Computed values

1. orthorhombic aluminum chromium vanadium sulfide (AlCrVS4) (Pmc2_1): r²SCAN volume 19.0 Å³ per atom
2. FrLaS2 (R3m): r²SCAN+rVV10 volume 33.1 Å³ per atom
3. orthorhombic sodium ozonide (Imm2): GGA-PBEsol volume 13.5 Å³ per atom [observed: volume = 13.33 Å³/atom (diffraction)]
4. hexagonal barium palladium phosphide (BaPdP) (P6_3/mmc): r²SCAN volume 24.4 Å³ per atom
5. tetragonal CoPaSbAs (P4/nmm): GGA-PBE volume 19.9 Å³ per atom
6. triclinic yttrium zirconium oxide (Y4Zr3O12) (P-1): HSE volume 13.2 Å³ per atom
7. Rb5(ClO4)Cl4 (C2/m): r²SCAN+rVV10 volume 24.0 Å³ per atom
8. tetragonal HfBr2F2 (P4/mmm): r²SCAN+rVV10 volume 29.8 Å³ per atom
9. CsInTe2 (C2/c): GGA-PBE volume 47.6 Å³ per atom
10. MnPtO4 (Fdd2): r²SCAN volume 10.0 Å³ per atom
11. orthorhombic lead manganese oxide (PbMn2O4) (Ama2): r²SCAN volume 12.5 Å³ per atom
12. monoclinic TiSmO3Cl (C2/m): r²SCAN volume 15.6 Å³ per atom [observed: volume = 15.44 Å³/atom (diffraction)]
13. HfTiB4 (Immm): r²SCAN volume 9.2 Å³ per atom
14. orthorhombic lithium cobalt oxide (Li2CoO2) (Immm): r²SCAN volume 9.9 Å³ per atom
15. tetragonal disilicon dinitride oxide (P4_2/m): r²SCAN volume 13.6 Å³ per atom [observed: Si2ON2 (Cmc21): volume = 11.81 Å³/atom (diffraction)]
16. tetragonal manganese palladium germanide (Mn2Pd5Ge) (P4/mmm): GGA-PBE volume 15.1 Å³ per atom